## SSiU (space group P4/nmm), (001) plane strained biaxially by +2.4%, remaining dimensions unchanged
LDA (VWN) results
density of states within about 0.2 eV of the Fermi level: 1.793 states/eV per atom
spin polarisation near the Fermi level: 69.04 %
largest spin moment on one atom: 1.500 μB

## Ta3Mo5 (space group P4/mmm)
SG4 results
density of states within about 0.2 eV of the Fermi level: 0.488 states/eV per atom

## ordered Hf1.5Zr0.5OTe (space group P3m1)
MACE-MPA-0 (machine-learned potential) results
bulk modulus: 132 GPa

## Fe2Na2OSe2 (space group I4/mmm), spiral order, spins rotating in 90° steps
PBEsol results
density of states within about 0.4 eV of the Fermi level: 0.593 states/eV per atom
largest spin moment on one atom: 3.240 μB
energy relative to the parallel start: -7.572 meV per Fe atom
lab value: Fe2Na2OSe2 (I4/mmm): ordered moment 3 μB (powder, for Fe, 57Fe Mössbauer hyperfine field extrapolated to 0 K)

## CaTi2In4 (space group I4/mmm)
HSE06 results
calculated band gap: 0.00 eV

## Nb4Mo2Co7 (space group R3m), +3.6% biaxial strain in the (0001) plane
BEEF-vdW results
calculated band gap: 0.00 eV

## Co6AlGaSi4 (space group P6/mmm)
PET-OMat-S (machine-learned potential) results
volume: 12.9 Å³ per atom

## VPd3 (space group Pm-3m), +1% biaxial strain in the (001) plane, other dimensions held
MEAM (force field) results
energy relative to the unstrained cell: 4.067 meV/atom
mean in-plane stress, positive in tension: 4.373 GPa

## Hf4InC2Bi (space group P-6m2)
MACE-MPA-0 (machine-learned potential) results
formation energy: -0.71 eV per atom

## ErIr4Mg (space group F-43m)
HSE12s results
calculated band gap: 0.00 eV

## Cd3S2Te (space group P-3m1)
r2SCAN results
density of states within about 0.4 eV of the Fermi level: 0.149 states/eV per atom

## ordered LaAl0.5Ga0.5O3 (space group R-3)
PBEsol results
extinction coefficient at 193 nm: 0.815

## C22H14N2 (space group P21/c), at 3 GPa
PBEsol+D3 results
calculated band gap: 1.71 eV

## Nb8Pd (space group Fmmm)
SCAN+rVV10 results
density of states within about 0.2 eV of the Fermi level: 0.882 states/eV per atom

## As2NbSn2Ti (space group P4mm), +4.5% (001) biaxial strain
AM05 results
density of states within about 0.2 eV of the Fermi level: 0.481 states/eV per atom

## Ba3HfZr2P6 (space group C2/m)
PBEsol results
volume: 23.7 Å³ per atom

## ordered GeS0.5Se0.5 (space group Pmn21)
GW (G₀W₀@PBE) results
calculated smallest direct gap: 1.435 eV
lab value: GeS0.5Se0.5 (alloy, Pnma): smallest direct gap 1.38 eV (polarised absorption and photoreflectance)

## BiCl6CoRb (space group P312), spin-unpolarized
r2SCAN results
energy relative to the ferromagnetic start: 1195 meV per Co atom

## AgF6Na2Tl (space group R3), -2% (11-20) biaxial strain
PET-MAD-S 1.6 (machine-learned potential) results
volume: 14.5 Å³ per atom

## C6H6AlIO2 (space group P-1), P = 2 GPa
AK13 results
remark: doubtful
hole mass (harmonic mean over directions): 3.018 m_e

## PbZn4S3Te2 (space group I4/mmm)
MS-PBEl results
calculated band gap: 0.00 eV

## Au5Ir3 (space group P4/mmm), using the Ir3Rh5 cell parameters
r2SCAN results
density of states within about 0.2 eV of the Fermi level: 1.020 states/eV per atom

## AuCa2Co3 (space group R-3m)
MACE-MPA-0 (machine-learned potential) results
remark: without LO-TO splitting
highest zone-center phonon: 195 cm⁻¹

## ordered In0.25Al0.75As (space group P2/c)
PBEsol results
formation energy: -0.17 eV per atom